vdW-DF-cx predicts that Ti4AlN5 [R-3m] has a DOS within ~0.4 eV of E_F of 0.317 states/eV per atom. DFT-PBE gives the (110) surface of zircon-type LuPO4 [I41/amd] (7.2 Å film) (remark: doubtful: it includes the strain energy of another functional's geometry) a surface energy per unit area of 0.87 J/m2. DFT (r2SCAN) gives HfTa3C4 [Pm-3m] a unit-cell parameter a of 4.503 Å. DFT-PBEsol predicts that the (100) face of tetrapalladium sulfide (Pd4S) [P-421c] (7.7 Å thick) has a workfunction of 5.00 eV. DFT-PBEsol gives Fe3NiSi2 [Amm2] a formation energy from the elements of -0.35 eV per atom. revTPSS gives TiWAl2Sn2 [Cc] (remark: doubtful: it includes the strain energy of another functional's geometry) a formation energy from the elements of -0.03 eV per atom. DFT-PBEsol predicts that the monoclinic hafnium dioxide(001) surface [P21/c] (7.8 Å thick) has a valence band maximum below the vacuum level of 7.24 eV. SevenNet-0 (machine-learned potential) predicts that the ThCr2Si2-type BaNi2As2(101) surface (11.6 Å thick) has a surface energy per unit area of 0.55 J/m2. DFT-PBEsol predicts that a neutral hydrogen interstitial defect in germanium carbide (GeC) [Imm2] (30-atom simulation cell) has a DOS within ~0.4 eV of E_F of 0.265 states/eV per atom. HSE06@PBE gives the zinc-blende cadmium(II) sulfide(110) surface [F-43m] (8.2 Å thick) a valence band maximum below the vacuum level of 6.66 eV. As measured, CdS (phase not stated) has an ionisation energy of 6.7 eV (single crystal, (110) face, 1x1 surface). PBEsol+D3(BJ) predicts that the (11-20) surface of wurtzite GaP [P63mc] (11.6 Å film) has an EA of 3.89 eV. Experiment gives GaP (F-43m) an electron affinity of 3.8 eV. DFT (r2SCAN) predicts that the PdSeS(100) surface [Pca21] (11.5 Å thick) has a workfunction of 4.70 eV. SevenNet-l3i5 (machine-learned potential) predicts that Hf2SiGeO8 [Immm] has a cell volume per atom of 10.8 Å³ per atom. PET-MAD-S 1.6+D3(BJ) (machine-learned potential) gives a 2D slab of 3R-molybdenum(IV) sulfide [R3m] (1 monolayer) a cleavage energy E_cl of 0.47 J/m2. PET-OMat-S (machine-learned potential) predicts that Sr substituting for Ca in CaSi2 [C2/m] (1 in 12) has a ΔE_sub of 0.27 eV. DFT-PBEsol predicts that the (100) surface of HfTiN [Pmn21] (7.8 Å film) has a surface energy per unit area of 2.72 J/m2. SevenNet-0+D3(BJ) (machine-learned potential) gives InGaO3 [R-3] a formation energy from the elements of -1.79 eV per atom. DFT-PBE gives LuRuS2 [R-3m] a DOS within ~0.2 eV of E_F of 0.744 states/eV per atom and an avg. Fermi velocity v_F of 3.945 10⁵ m/s. MACE-MPA-0 (machine-learned potential) predicts that cobalt digermanide (CoGe2) [P-3m1] has a cell volume per atom of 15.1 Å³ per atom. PBE+D3(BJ) gives molybdenum replacing antimony (site 3 of 3) in BiSbTe2 [P3m1] (site fraction 1/9) (remark: doubtful) a total spin moment m_s of the cell of 3 μ_B. DFT (LDA) predicts that the ilmenite-type LN(0001) surface [R-3] (4.6 Å thick) has a valence band maximum below the vacuum level of 6.94 eV. HSE06@PBE predicts that the SrAgSeF(100) surface [P4/nmm] (6.3 Å thick) has a calculated E_gap of 1.43 eV. PBE+D3(BJ) gives a 2D slab of zirconium(I) bromide (ZrBr) [R-3m] (1 monolayer) a mean NN distance of 2.768 Å, a separation of the outermost nuclei along the surface normal of 6.131 Å and a unit-cell parameter a of 3.491 Å. PET-OMat-S (machine-learned potential) predicts that InGaNAs [P3m1] has a wavenumber of the lowest-lying optical phonon at the Brillouin zone centre (negative if imaginary) of 63.81 cm^-1. r2SCAN+D3(BJ)-ATM predicts that the (110) surface of Sc3InN4 [P4/mmm] (6.8 Å film) has an EA of 2.42 eV. MACE-MPA-0 (machine-learned potential) predicts that h-zirconium ruthenium phosphide [P-62m] has a cell volume per atom of 15.4 Å³ per atom. HSE06@PBE gives the (010) face of lanthanum yttriate (LaYO3) [C2/m] (3.8 Å thick) a valence band maximum below the vacuum level of 5.42 eV. DFT (r2SCAN) gives trimanganese silicide (Mn3Si) [Fm-3m] a DOS within ~0.2 eV of E_F of 0.843 states/eV per atom, an avg. Fermi velocity v_F of 2.194 10⁵ m/s, a near-E_F spin polarization of 27.65 % and a largest single-site spin moment (m_max) of 2.858 μ_B. When Mn3Si (Fm-3m) is measured, the ordered moment is 0.19 μB (D0_3, for Mn, 4.2 K, B/D sites). HSE06@PBE predicts that the (001) face of lutetium orthoniobate (LuNbO4) [P2/c] (10.4 Å thick) has a calculated direct band gap of 5.441 eV. DFT-PBE gives Ca2PtZn [Amm2] a unit-cell parameter a of 4.351 Å, a cell length b of 4.228 Å, a unit-cell parameter c of 10.81 Å, a crystal density of 5.690 g cm⁻³, a mean NN distance of 2.823 Å and a shortest interatomic distance d_min of 2.575 Å. SevenNet-l3i5 (machine-learned potential) gives YCoNi3B [C222] a formation energy from the elements of -0.44 eV per atom. r2SCAN+rVV10 gives a sheet of WMo3S8 [Cm] (2 layers) (remark: doubtful) a valence band maximum below the vacuum level of 5.59 eV.